First-principles data

formula & symmetry & system & method & remark & result & measured \\
\hline
Si₂Cl₃F & Cm, no. 8 & - & r²SCAN+rVV10 with independent particles and HSE06's gap, where absorption reaches 1 per μm & by direct transitions alone, 0.12 eV above the indirect gap & photon energy at which absorption reaches 1 per μm 2.94 eV & - \\
Li₂TbIn & Fm-3m, no. 225 & - & DFT-PBEsol & - & density 6.14 g/cm³; states at Fermi level 0.23 per eV per atom & - \\
Ba₂Sb & I4/mmm, no. 139 & - & r²SCAN+rVV10 & - & width of the hyperbolic range of photon energy 0.27 eV; chroma C* 2; lightness L* 66; redness a* -2; yellowness b* 0.00; least plasma energy over polarisations 0.54 eV & - \\
BaC4O4 & C2/m & - & DFT (r2SCAN) & - & electronic permittivity 3.14 & - \\
β-TaON & P21/c & temperature: 300 & DFT (r2SCAN) & - & share of the heat-carrying phonons' scattering that is by four-phonon collisions at 300 K by the Boltzmann equation in r2SCAN 3 %; free path beyond which half of the heat is carried at 300 K by the Boltzmann equation in r2SCAN 68.8 nm & - \\
Be₂PdS₃ & P-4m2, no. 115 & - & derived from HSE06 and from r²SCAN's bands fitted to HSE06's (with spin-orbit coupling) & - & calculated band gap with spin-orbit coupling 2.03 eV & - \\
ScTiCuBe₃ & R3m, no. 160 & - & DFT (r2SCAN) & - & energy of formation -0.1 eV/atom & - \\
lanthanum oxyselenide & P-3m1, no. 164 & - & vdW-DF-cx & - & density 6.37 g/cm³ & - \\
Ge2TeI2 & R-3m & - & rev-vdW-DF2 & - & energy of formation -0.2 eV/atom & - \\
MnRuP & P-62m, no. 189 & - & DFT-PBE & - & volume 13 Å³/atom & - \\
TiTa2W & F-43m & - & r²SCAN+rVV10 & - & energy of formation 0.0 eV/atom & - \\
Cd₂ZnTeO₆ & P2₁/c, no. 14 & - & G0W0 from r²SCAN, before the exciton & - & calculated band gap by G0W0, before the exciton 3.19 eV & - \\
TbHgPb & P-62m, no. 189 & - & DFT (r2SCAN) & - & volume 27 Å³/atom & - \\
ScZrTcPt & F-43m, no. 216 & - & DFT (r2SCAN) & - & energy of formation -0.8 eV/atom & - \\
Na2SnAs2 & Cmc21 & - & r²SCAN+rVV10 & - & energy above competing phases 35 meV/atom & - \\
YCuIn & P-62m, no. 189 & - & r²SCAN, from the Fermi surface & - & mean plasma frequency 3.65 eV & - \\
BaPdIn₂ & Cmcm, no. 63 & - & r²SCAN, from the optical spectrum & - & plasma energy of the free electrons 3.88 eV & - \\
weberite-type Na₂Te₂O₇ & - & - & G0W0 with spin-orbit coupling & - & calculated band gap 3.5 eV & - \\
lithium azide & C2/m, no. 12 & - & DFT (r2SCAN) & - & volume 12 Å³/atom & - \\
CeThSi₄ & P6/mmm, no. 191 & - & DFT-PBEsol & - & phonon-limited resistivity at 300 K along the best direction 13.67 μΩ cm; ratio of the highest to the lowest resistivity by direction 2.38; phonon-limited resistivity at 77 K by Ziman's formula 1.94 μΩ cm; rise of the phonon-limited resistivity with temperature at 300 K 0.41 % per K; Drude lifetime of the electrons at 300 K 18.2 fs; plasma energy in PBEsol 3.98 eV & - \\
La₂GeBr₂ & P-3m1, no. 164 & temperature: 300 & r²SCAN+D4 & - & lattice thermal conductivity in r2SCAN with dispersion forces at 300 K in the best direction 5.7 W/(m K); lattice thermal conductivity in its worst direction at 300 K by the Boltzmann equation in r2SCAN 0.77 W/(m K); ratio of the lattice thermal conductivity in r2SCAN with dispersion forces at 300 K in the best direction to that in the worst 7.3; mean lattice thermal conductivity with one isotope of each element at 300 K by the Boltzmann equation in r2SCAN 4.07 W/(m K); mean width of the phonons, as a share of their frequency, in r2SCAN with dispersion forces at 300 K 1.2 %; share of the lattice thermal conductivity that is tunnelling between modes at 300 K by the Boltzmann equation in r2SCAN 2 % & - \\
elpasolite CLYC & - & - & r²SCAN+rVV10 & - & density 3.41 g/cm³; energy above competing phases -28 meV/atom; cohesive energy 4.08 eV/atom & density 3.31 g/cm³ \\
HBO2 & P212121 & - & DFT (r2SCAN) & - & volume 7 Å³/atom & HBO2 (P21/c): volume 8.79 Å³/atom (183 K, diffraction) \\
La₂GeCl₂ & C2/m, no. 12 & - & r²SCAN+rVV10 & - & spin polarisation of the current, negative for the minority spin 0.0 %; root-mean-square Fermi velocity 3.23 10⁵ m/s; lowest plasma frequency of any direction 0.80 eV; resistivity times mean free path 44.0 10⁻¹⁶ Ω m²; resistivity times mean free path, along the best axis 20.2 10⁻¹⁶ Ω m²; resistivity times mean free path, along the worst axis 134.4 10⁻¹⁶ Ω m² & - \\
Li₂GeSiO₅ & Cm, no. 8 & - & hybrid DFT (HSE06) & - & calculated least direct gap 5.67 eV & - \\
La₂ThPb & P4/mmm, no. 123 & - & DFT-PBEsol & - & net moment 0.0 μB/atom & - \\
NaAs & P2₁2₁2₁, no. 19 & - & the Wannier-Mott model (on r²SCAN's masses and permittivity) & - & radius of the exciton by the Wannier-Mott model 16.0 Å; binding energy of the exciton by the Wannier-Mott model 0.054 eV & - \\
Li4FeSb2 & Pma2 & - & DFT (r2SCAN) & - & energy of formation -0.5 eV/atom & - \\
ScTc₂ & Fd-3m, no. 227 & - & linear response in PBEsol & - & electron-phonon coupling λ 1.12 & - \\
NaBF4 & I-42m & - & DFT (r2SCAN) & - & density 2.64 g/cm³; energy above competing phases 7 meV/atom; cohesive energy 4.97 eV/atom & NaBF4 (orthorhombic, Cmcm): density 2.47 g/cm³ (293 K) \\
RhTe₆Cl₃ & R-3c, no. 167 & - & r²SCAN+rVV10 & - & hole mass in the heaviest direction 0.87 mₑ; holes' distance to the next band at their edge 0.00 eV; electrons' least distance to the next band, among the states near their edge 0.00 eV; holes' least distance to the next band, among the states near their edge 0.00 eV; distance from the electrons' edge to the other spin's 0.00 eV; distance from the holes' edge to the other spin's 0.00 eV & - \\
BaCaOsH₆ & F-43m, no. 216 & - & DFT (r2SCAN) & - & electronic permittivity 4.25; lowest optical vibration at Γ 112 cm⁻¹; highest vibration at Γ, with the longitudinal shift 1897 cm⁻¹ & - \\